Calculated properties

DFT-PBE predicts that the (1 0 0) face of CoMoNiSi6 in I4mm (film 3.6 angstroms in thickness) has a vacuum work function of 4.48 eV.

PBEsol+D3 predicts that the (1 1 0) face of 3C-silicon carbide in F-43m (slab thickness 9.2 Å, H-passivated) has an electron affinity of 3.04 eV.

SevenNet-0 (machine-learned potential) predicts that BaF2I2Sr in P21/m has a mean atomic volume of 35.5 Å^3/atom.

DFT-PBE predicts that O4SnZr in P21/c has a mean atomic volume of 11.6 Å^3/atom.

HSE03 predicts that GaIn3N4 in Pm has a calculated largest eigenvalue gap in the neighborhood of the Fermi level of 0.893 eV and a calculated energy separation between the highest filled and lowest empty states of 0.893 eV.

PBE+rVV10L predicts that a 2D sheet of 2H-tungsten ditelluride in P63/mmc (1 layer thick) has a cleaving energy of 0.34 J m-2.

DFT-PBEsol predicts that AlGaP2 in P-4m2 has an a-axis lattice constant of 3.858 Å, a lattice constant c of 5.453 Å, a density ρ of 3.246 g/cm^3, a mean nearest-neighbour (NN) spacing of 2.361 Å and a mean interatomic distance between aluminum and its 4 nearest neighbouring atoms of 2.363 Å.

r2SCAN+rVV10 gives a neutral vacancy on the As sublattice (V(As)) in AsB2Sb in P-4m2 (supercell size: 32 atoms) (remark: doubtful) a total spin magnetic moment of the cell of 1 μ_B.

As measured, Fe (Im-3m) has a volume of 11.76 Å³/atom (298 K, diffraction). DFT-PBEsol gives bcc iron a mean atomic volume of 11.0 Å^3/atom.

r2SCAN+rVV10 gives Cs3TlSn2Cl12 in P-4m2 a ΔE_f of -1.74 eV atom⁻¹.

DFT-r2SCAN gives B4LuRu in Pbam a ΔE_f of -0.70 eV atom⁻¹.

DFT-PBE gives TiNbInC in P-6m2 an average DOS within approximately ±0.2 eV of the Fermi level of 0.374 states/eV per atom, an isotropic shear modulus μ (Hill approximation) of 91.49 GPa, an E_VRH of 227.0 GPa, a c11 of 270.1 GPa, a c12 of 96.02 GPa and a c13 of 82.65 GPa.

DFT-PBE predicts that the (110) surface of NiSi2 in Fm-3m (3.8 Å film) has an average DOS within approximately ±0.2 eV of the Fermi level of 0.348 states/eV per atom.

DFT-PBE predicts that the (0 1 0) face of Sb4SeTe5 in Cm (film 4.2 angstroms in thickness) has an ionisation energy of 5.01 eV.

DFT-PBEsol predicts that the (11-20) face of ClTeY in P63mc (film 6.4 angstroms in thickness) has a calculated E_g of 1.53 eV.

DFT (LDA) gives Fe substituting for Rh (Fe(Rh)) in C16 RhZr2 (1 out of 8) an average DOS within approximately ±0.4 eV of the Fermi level of 1.228 states/eV per atom.

DFT-PBE gives the (0 1 0) face of Ge2SnTe3 in Cm (film 8.6 angstroms in thickness) a mean nearest-neighbour (NN) spacing of 2.837 Å, a slab thickness d between the centres of the outermost atoms of 6.718 Å and a shortest interatomic contact of 2.782 Å.

PBEsol+D3 gives a neutral vacancy on the Al sublattice (V(Al)) in AlGaN2 in P-4m2 (supercell size: 32 atoms) (remark: doubtful: the cell, or its vacuum, may be too small for this result) a total spin magnetic moment of the cell of 1 μ_B and a highest spin magnetic moment among all atomic sites of 0.406 μ_B.

PBE+D3 gives antifluorite potassium selenide a calculated lowest direct bandgap of 2.595 eV.

DFT (LDA) predicts that a 2D sheet of BiSbSe2Te in R3m (3-layer stack) has a cleaving energy of 0.33 J m-2.

PBE+D3 predicts that Zn substituting for Ga (Zn(Ga)) (site 3 of 4) in As2Ga2Sr in P2/m (with 12.5% zinc) has a calculated largest eigenvalue gap in the neighborhood of the Fermi level of 0.216 eV and a calculated energy separation between the highest filled and lowest empty states of 0.000 eV.

WC predicts that Pt2Mo-type VNi2 in Immm has an average DOS within approximately ±0.2 eV of the Fermi level of 0.848 states/eV per atom and a mean carrier speed at the Fermi energy of 3.501 10⁵ m/s.

B3LYP predicts that S2Se2SnTi in P3m1 has a calculated largest eigenvalue gap in the neighborhood of the Fermi level of 1.314 eV and a calculated energy separation between the highest filled and lowest empty states of 1.314 eV.

DFT-PBE gives C3GeSi16 in P1 an average DOS within approximately ±0.4 eV of the Fermi level of 0.063 states/eV per atom and an energy of mixing ΔE_mix (reference states: GeSi4 and CSi4, both in space group Cm) of 37.68 meV per atom.